Compound & Space group & Theory & Volume [Å³/atom] & experiment \\
\hline
CoLi$_{2}$S$_{2}$ & #24 & PBEsol & 15.9 & - \\
KTcO$_{5}$P & #43 & r2SCAN & 15.2 & - \\
BeCu$_{2}$S$_{2}$ & #21 & HSE06 & 16.2 & - \\
NaMn2CuAs2 & Amm2 & r2SCAN & 18.9 & - \\
CdSO3 & Pnma, No. 62 & r2SCAN & 13.0 & - \\
Rb2AgFeCl6 & R3m & r²SCAN+U+rVV10 & 25.6 & - \\
CaReF6 & R-3 & r2SCAN & 16.5 & - \\
LuAsSe & P4/nmm & r2SCAN & 21.1 & - \\
Cr$_{2}$ScSi$_{6}$ & #21 & r2SCAN & 13.2 & - \\
ZrTaN2 & Pnma & r2SCAN & 11.4 & - \\
LuCl3 & Pnma & r²SCAN+D4 & 23.8 & - \\
NaNi2F6 & Imm2 & r²SCAN+U & 11.8 & - \\
EuLiCl$_{3}$ & #63 & r2SCAN & 22.2 & - \\
CsRbS$_{2}$C$_{2}$N$_{2}$ & #1 & r2SCAN & 25.9 & - \\
Sn$_{2}$LaIBr$_{6}$ & #4 & r²SCAN+rVV10 & 32.5 & - \\
Ag$_{3}$LiS$_{2}$ & #72 & r²SCAN+rVV10 & 20.8 & - \\
CuLi$_{5}$S$_{3}$ & #119 & r2SCAN & 14.9 & - \\
Ag2FeCl4 & I-42m & r²SCAN+U+rVV10 & 25.3 & - \\
V$_{6}$Ge$_{2}$Si & #189 & r2SCAN & 14.0 & - \\
NaCs$_{3}$Te & #36 & PBE & 68.1 & - \\
NbSBr & #119 & r²SCAN+rVV10 & 22.4 & - \\
SrNaP & #189 & r²SCANh & 25.3 & - \\
NiLiF$_{4}$ & #12 & r²SCAN+U & 10.1 & - \\
WO3 & Pna21 & r²SCAN+D4 & 13.2 & WO3 (P21/c): volume 13.24 Å³/atom (diffraction) \\